Computed values

| Compound | Space group | System | Theory | Calculated Eg^dir [eV] | expt. |
|---|---|---|---|---|---|
| La2H2ClI3 | P3m1, No. 156 | constrained to the Y2H2ClI3 lattice | HSE06+D3 | 3.872 | - |
| indium gallium nitride (InGaN2) | P-4m2, No. 115 | pressure: 20 GPa | B3PW91 | 2.182 | In0.5Ga0.5N (alloy, wurtzite, P63mc): band gap 1.75 eV (film, 295 K, optical absorption) |
| Ca4SSe3 | Cmmm, No. 65 | (001) biaxial strain, ε = -2.4% | DD-RSH-CAM | 3.462 | - |
| tin platinum oxide (SnPtO4) | I4_1md, No. 109 | - | DD-r2SCANH | 2.864 | - |
| cesium yttrium selenide (CsYSe2) | R3m, No. 160 | - | DFT-PBEsol | 2.309 | - |
| lead cadmium iodide (Pb2CdI6) | P-31m, No. 162 | (0001) in-plane biaxial strain of -2.25%, no out-of-plane cell relaxation | rVV10 | 2.291 | - |
| cesium sodium indium oxide (CsNaIn2O2) | Cm, No. 8 | - | DFT-PBEsol | 1.315 | - |
| cadmium mercury zinc selenide (CdHgZn2Se4) | P3m1, No. 156 | applied [11-20]–[1-100] shear of +4.5% | DD-PBE0 | 0.863 | - |